We ran AM05 on Pb7O7BBr3 in No. 15 and found that its a is 16.567 Å, its lattice parameter b is 8.947 Å, its c-axis lattice parameter is 21.673 Å and its β is 97.91 deg.

When AlB2-type yttrium diboride is calculated with BLYP, the cell volume per atom is 12.4 A^3/atom. As measured, it has a volume of 12.12 Å³/atom (diffraction).

We ran r2SCAN+U on orthorhombic La4310 in No. 64 and found that its spin magnetic moment of Ni is 1.43 Bohr magnetons.

When thallium vanadium sulfide in No. 217 is calculated with PBE0, the theoretical smallest direct gap is 3.62 eV. In experiments on it, the band gap is 1.76 eV (cubic, photoconductivity).

We ran PBE0 on zinc-blende CuCl in F-43m and found that its theoretical bandgap is 3.07 eV. Experimentally, it has a band gap of 3.4 eV (direct).

When barium nickel tantalate in No. 164 is calculated with B3LYP, the theoretical bandgap is 5.27 eV.

We ran PBEsol on CsCl-type AgSc and found that its formation energy per atom is -0.31 eV atom⁻¹. In experiments on it, the formation enthalpy is -52.5 kJ/mol, or -0.272 eV/atom.

When ZnB12O24H10 in No. 14 is calculated with optB88-vdW, the cell volume per atom is 8.9 A^3/atom. In the lab, it shows a volume of 8.94 Å³/atom (296 K, diffraction).